Simulation summary

Formula	Symmetry	Case	Functional	Remark	Result	experiment
barium lanthanum nitride BaLaN	P4/nmm, #129	-	r2SCAN	-	V/N 32.2 Å³ per atom	-
KSrCO3F	P-6m2	-2% biaxial strain in the (0001) plane	PBEsol	-	wavenumber of the lowest-lying optical phonon at the Brillouin zone centre (negative if imaginary) 78.16 cm-1; average high-frequency dielectric constant 2.402; directionally averaged long-wavelength refractive index 1.550; birefringence (ne − no) -0.124	unstrained KSrCO3F (P-6m2): size of the birefringence = 0.1049 (at 1064 nm, refractive indices measured at five wavelengths)
ZrMoSe4	Cm	on the lattice of TiMoSe4	rVV10	-	density of electronic states g(E) within roughly 0.2 eV on either side of the Fermi level 0.541 states/eV per atom	-
Mn-Co-Sn compound Mn2CoSn	F-43m, #216	pressure: 15 GPa	OFR2	doubtful	density of electronic states g(E) within roughly 0.2 eV on either side of the Fermi level 0.819 states/eV per atom; average Fermi velocity 1.470 10⁵ m/s; electron spin polarization in an energy window around EF 97.78 %; maximum site-projected spin moment 2.965 μ_B	-
Ca6Al2O	Fm-3m	-	vdW-DF3-opt1	-	density of electronic states g(E) within roughly 0.2 eV on either side of the Fermi level 1.097 states/eV per atom	-
Co6BSn2	P-62m	on the lattice of Co6BGe2	r2SCAN	-	total magnetic moment per atom 0.74 μ_B/atom	-
SrCa2Cu9	R-3m	-1% biaxial strain in the (0001) plane	r2SCAN	-	ε⊥ (normal to the (0001) plane) 0.865 %	-
Na2VS2F	C2/m	at 8 GPa	HSE06	doubtful: it relaxed to a cell whose proportions differ from the given one's by over 8%	computed electronic band gap 1.49 eV	-
C6H8Bi8S8	C2/m	at 3 GPa	r2SCAN+D3(BJ)	-	computed electronic band gap 0.00 eV	-
nickel gallium vanadium selenide Ni3GaVSe8	R3m, #160	-	r2SCAN	-	computed electronic band gap 0.00 eV	-
Ti2SiPTe2	P-4m2, #115	-	PBEsol+DMFT	-	computed electronic band gap 0.00 eV	-
Ni7Sn	P-6m2	-	LDA	-	V/N 11.1 Å³ per atom	-
BST 50/50 (BaSrTi2O6)	P4/mmm, #123	-	r2SCAN	-	electron band mass 0.62 m₀	-
Chevrel-phase Mo3Te4	-	-0.8% biaxial strain parallel to (11-20)	PET-MAD-S 1.6 (machine-learned potential)	-	energy relative to the unstrained structure 0.508 meV atom⁻¹; average in-plane stress (σxx + σyy)/2 (tensile > 0) -0.423 GPa	-
Co2IrPd	P21/m	-	HSE06	doubtful: it includes the strain energy of another functional's geometry	ΔHf -0.09 eV per atom	-
1T-niobium disulphide	-	pressure: 0.5 GPa	HLE17	-	density of electronic states g(E) within roughly 0.2 eV on either side of the Fermi level 0.692 states/eV per atom; average Fermi velocity 3.825 10⁵ m/s	-
C10H9N3	P-1	-	rVV10	-	V/N 9.7 Å³ per atom	volume = 10.40 Å³/atom (200 K, diffraction)
Cu2HgSiSeTe3	Cm, #8	+1% biaxial strain parallel to (100)	HSE06	-	computed minimum direct band gap 0.702 eV	-
Co7Ag	Fm-3m	on the lattice of Rh7Ag	LDA (VWN)	-	density of electronic states g(E) within roughly 0.2 eV on either side of the Fermi level 1.635 states/eV per atom; electron spin polarization in an energy window around EF -78.81 %; maximum site-projected spin moment 1.835 μ_B	-
C5N4	R3c, #161	-	HSE06+D3	doubtful	electron band mass 2.74 m₀	-
Ru-Ni-Cu compound RuNiCu	Imm2, #44	-	r2SCAN	-	V/N 12.0 Å³ per atom	-
Mn5Ni	Amm2	+2% uniaxial strain along [010]	BEEF-vdW	-	computed electronic band gap 0.00 eV	-
Fr3CuAg2Bi2	C2/m	-	mTASK	-	computed minimum direct band gap 2.428 eV	-
Ti-Cr-Ag compound Ti2CrAg	P4/mmm, #123	-	vdW-DF3-opt2	-	V/N 15.3 Å³ per atom	-